Computed values

| compound | space group | case | method | remark | result | experiment |
|---|---|---|---|---|---|---|
| cubic trilithium bismuthide | - | under biaxial strain of +2.4% in the (001) plane | r2SCAN | - | m_e* 0.35 m_0 | - |
| SnGe2HfO8 | Cmm2 | - | PET-MAD-S 1.6 (machine-learned potential) | - | shear modulus (VRH average) 119.4 GPa; isotropic Young's modulus in the Voigt–Reuss–Hill (VRH) scheme 304.0 GPa | - |
| VCuBr2F | P2/m | - | LAK | doubtful: it includes the strain energy of another functional's geometry | formation energy from the elements -1.5 eV/atom | - |
| Ga4TeSeS2 | P3m1 | - | r²SCAN+D3(BJ)+SOC | - | mean atomic volume 24 Å³/atom | - |
| ZrO2 | P42/nmc | -2.4% biaxial strain in the (001) plane | CHGNet 0.3.0 (machine-learned potential) | - | mean atomic volume 11 Å³/atom | unstrained ZrO2 (P42/nmc): volume = 11.16 Å³/atom (diffraction) |
| Fe2CoPd | P4/mmm | -1.5% biaxial strain in the (001) plane, other dimensions held | PBEsol | - | average nearest-neighbor distance ⟨d_NN⟩ 2.466 Å; distance from cobalt to the closest atom in its first coordination shell 2.411 Å; maximum first-shell bond length around cobalt 2.661 Å | - |
| Pb4SSe2Te | P3m1 | - | PET-OMAD-S (machine-learned potential) | - | shear modulus (VRH average) 9.88 GPa; isotropic Young's modulus in the Voigt–Reuss–Hill (VRH) scheme 27.11 GPa; elastic stiffness c11 52.37 GPa; elastic stiffness c12 42.79 GPa; elastic stiffness c13 12.69 GPa; elastic stiffness c33 75.41 GPa | - |
| Cd3Zn3S5Se | Pmm2 | - | r2SCAN | doubtful: it includes the strain energy of another functional's geometry | formation energy from the elements -0.7 eV/atom | - |
| SiO2 | C2 | - | Vashishta (force field) | - | mean atomic volume 17 Å³/atom | SiO2 (P3121): volume = 12.62 Å³/atom (diffraction) |
| Pb2CGe | Pmn21 | - | MACE-MPA-0 (machine-learned potential) | - | lowest zone-centre optic mode frequency (negative when imaginary) 32.37 1/cm | - |
| ReFePt2 | Pmmm | - | PET-OMat-S (machine-learned potential) | not the ground state | mean atomic volume 15 Å³/atom | - |
| SnBeS2 | Cm | - | HSE06@PBE | - | calculated E_g 2.0 eV | - |
| wakefieldite (yttrium vanadate) | - | uniaxial strain ∥ [110]: +1.5% | PBEsol | - | E_strained − E_unstrained 0.506 meV per atom; uniaxial tensile stress (negative in compression) 0.911 GPa | - |
| full-Heusler Li2NaSb | Fm-3m | - | PET-OMAD-S+D3(BJ) (machine-learned potential) | - | lowest zone-centre optic mode frequency (negative when imaginary) 161.2 1/cm | - |
| Ni2AsSb | P-6m2 | - | PBEsol | - | cell parameter a 3.762 Å; unit-cell edge length c 5.024 Å; theoretical density 8.468 g cm⁻³; average nearest-neighbor distance ⟨d_NN⟩ 2.455 Å; distance from nickel to the closest atom in its first coordination shell 2.401 Å; maximum first-shell bond length around nickel 2.623 Å | - |
| ScB3N4 | Imm2 | - | SevenNet-l3i5 (machine-learned potential) | doubtful: it includes the strain energy of another functional's geometry | formation energy from the elements -0.6 eV/atom | - |
| SnSSe | - | sheet, +2.25% uniaxial strain in its plane, at right angles to a shortest lattice vector, other dimensions held | MS2 | - | directional harmonic mean hole mass ⟨1/m_h*⟩⁻¹ 0.404 m_0 | - |
| NbS2Cl2 | C2/m | -1.6% uniaxial strain along [100] | LDA | - | mean atomic volume 20 Å³/atom | unstrained NbS2Cl2 (C2/m): volume = 21.90 Å³/atom (diffraction) |
| ScFe3Pt3P4 | Amm2 | ferromagnetic (001) planes stacked antiferromagnetically | r2SCAN | - | magnetic moment 0.0 μB per atom | - |
| HfTiSi2O8 | I-4m2 | under biaxial strain of +2.4% in the (001) plane, other dimensions fixed | PET-OMat-S (machine-learned potential) | - | E_strained − E_unstrained 15.89 meV per atom; ⟨σ_∥⟩ (tension positive) 9.242 GPa | - |
| MgZnSSe | P3m1 | +2% biaxial strain in the (0001) plane | HSE06@PBE | - | calculated E_g 2.6 eV | - |
| Cu2TaNbS6 | Pmc21 | - | HSE06 | - | calculated E_g 1.1 eV | - |
| TiNbGe2 | Pmm2 | on the lattice of TiVGe2 | WC | - | density of states N(E) averaged over approximately E_F ± 0.2 eV 0.476 states/eV per atom; average electron speed at the Fermi level 5.439 10⁵ m/s | - |
| yttrium monoaluminate | R-3c | - | r2SCAN | doubtful: it includes the strain energy of another functional's geometry | formation energy from the elements -3.7 eV/atom | YAlO3 (perovskite, Pnma): formation enthalpy = -1813.4 kJ/mol (298 K) |
| CuGaAsCl | I212121 | under biaxial strain of -1.6% in the (100) plane | PBE | - | cell parameter a 5.887 Å; b 5.863 Å; unit-cell edge length c 10.58 Å; theoretical density 4.430 g cm⁻³; average nearest-neighbor distance ⟨d_NN⟩ 2.408 Å; distance from gallium to the closest atom in its first coordination shell 2.408 Å | - |
| ZrHf2N4 | R3m | - | PET-OMAD-S (machine-learned potential) | - | formation energy from the elements -1.7 eV/atom | - |
| ScTaSn2 | Pmn21 | - | PET-OMat-S (machine-learned potential) | - | mean atomic volume 22 Å³/atom | - |
| iron monoantimonide | P63/mmc | - | PBE | not the ground state; doubtful | mean atomic volume 18 Å³/atom | - |
| HfNb5CN5 | P3m1 | - | r2SCAN | - | formation energy from the elements -1.2 eV/atom | - |
| D019 Ti3Ga | P63/mmc | - | SevenNet-l3i5 (machine-learned potential) | - | formation energy from the elements -0.4 eV/atom | - |
| HfZr3O8 | Pmm2 | under biaxial strain of +2.4% in the (100) plane, other dimensions fixed | r2SCAN | - | E_strained − E_unstrained 14.14 meV per atom; ⟨σ_∥⟩ (tension positive) 8.280 GPa | - |
| TmCd | Pm-3m | - | PBE | - | mean atomic volume 27 Å³/atom | volume = 24.21 Å³/atom (diffraction) |